Simulation summary

Within PBEsol+D3, Sr3Si2P4 [C2/c] (at the lattice parameters of Sr3Si2As4) is found to have a mean electron effective mass of 0.41 electron masses.
Within DFT (LDA), HfGeO4 (hafnium germanate) [Cmmm] is found to have a transverse speed of sound in a polycrystal of 3.852 km/s and an elastic Debye temperature of 580.6 K.
ScYO3 [P3m1] was studied in SevenNet-0 (machine-learned potential), where its volume equals 12.7 Å³ per atom.
Within MACE-MPA-0 (machine-learned potential), B2 AuZn [Pm-3m] (sheared by +4.5% between the [001] and [110] axes) is found to have a lowest optical phonon at the zone centre (negative if imaginary) of 107.7 cm⁻¹.
Within DFT-HSE06, Ga4PAsSb2 [Cm] (+0.8% biaxial strain in the (001) plane) is found to have a calculated smallest direct gap of 1.010 eV.
L12-ordered AgAu3 was studied in DFT-PBE, where its density of states within about 0.2 eV of the Fermi level equals 0.261 states/eV per atom and its mean Fermi velocity equals 10.13 10⁵ m/s.
Within DFT-r2SCAN, Nb3AsP2 [C2] (ε_biax = +0.8% in the (001) plane) is found to have an energy relative to the unstrained cell of 2.544 meV/atom and a mean in-plane stress, positive in tension of 3.232 GPa.
magnesium zinc sulfide (Mg6ZnS7) [R-3m] (+1.5% [0001] uniaxial strain) was studied in DFT-PBE, where its volume equals 17.8 Å³ per atom.
Within vdW-DF-C09, 3R-tungsten disulfide is found to have a mean electron effective mass of 0.53 electron masses.
Within DFT-HSE06, sphalerite (zinc sulfide) is found to have a calculated band gap of 3.23 eV. Experiment gives it a band gap of 3.68 eV (zinc blende, direct, bulk).
Within DFT-PBEsol, ordered Al0.5Ga0.5As [Pmc2_1] is found to have an energy relative to the Pm order of 0.872 meV/atom.
Within PET-MAD-S 1.6+D3(BJ) (machine-learned potential), Mo2S2SeTe [P3m1] (-2% [0001] uniaxial strain) is found to have a volume of 19.8 Å³ per atom.
Within MACE-MPA-0 (machine-learned potential), lead aluminum niobium oxide (Pb2AlNbO6) [P4/mmm] is found to have a shear modulus (Hill average) of 91.26 GPa, a Young's modulus (Hill average) of 231.4 GPa, an elastic constant C11 of 293.7 GPa, an elastic constant C12 of 104.6 GPa, an elastic constant C13 of 113.7 GPa and an elastic constant C33 of 247.9 GPa.
TaP (tantalum phosphide) [Fm-3m] was studied in MACE-MPA-0 (machine-learned potential), where its shear modulus (Hill average) equals 93.41 GPa, its Young's modulus (Hill average) equals 243.8 GPa, its elastic constant C11 equals 538.4 GPa, its elastic constant C12 equals 43.29 GPa, its elastic constant C44 equals 41.84 GPa and its Poisson's ratio (Hill average) equals 0.305.
In2Mn2O7 [Fd-3m] (spins ferromagnetic) was studied in PBE+U, where its net magnetic moment equals 0.55 μB per atom.
Within PET-MAD-S 1.6 (machine-learned potential), β-Zr2N2S (+3% [1-100] uniaxial strain) is found to have a volume of 14.7 Å³ per atom. In the lab, unstrained Zr2N2S (P63/mmc) shows a volume of 14.47 Å³/atom (diffraction).
Within DFT-PBEsol, SnGe4SiN8 [Pm] (-0.8% [100] uniaxial strain) is found to have a longest distance from Ge to its first shell of neighbours of 1.892 Å and a mean transverse strain of 0.215 %.
ordered Ge0.5Si0.5O2 [C2/m] (under 6 GPa pressure) was studied in rigid-ion Morse (force field), where its volume equals 8.7 Å³ per atom.
Within DFT-PBEsol, bcc lithium is found to have a bulk modulus of 14 GPa. Experiment gives it a bulk modulus of 11.5 GPa (compressibility).
A 2D sheet of ZrMoSe2Te2 was studied in DFT (LDA), where its formation energy equals -0.59 eV per atom.
Within optB88-vdW, L12 YAl3 [Pm-3m] is found to have an elastic constant C44 of 54.85 GPa, a Poisson's ratio (Hill average) of 0.193, a longitudinal speed of sound in a polycrystal of 6.327 km/s, a transverse speed of sound in a polycrystal of 3.904 km/s and an elastic Debye temperature of 477.0 K.
Within DFT-PBEsol, ordered Ta0.5Nb0.5Co2 [R-3m] (ε_biax = +1.5% in the (0001) plane) (remark: doubtful) is found to have an energy relative to the unstrained cell of 7.988 meV/atom.
Within PET-OMAD-S (machine-learned potential), C15 MgZn2 [Fd-3m] (started as Fd-3m) is found to have a volume of 15.9 Å³ per atom. Experimentally, MgZn2 (P63/mmc) has a volume of 16.23 Å³/atom (diffraction).
Mg3SbH3 [Pm-3m] was studied in DFT-PBEsol, where its volume equals 20.2 Å³ per atom.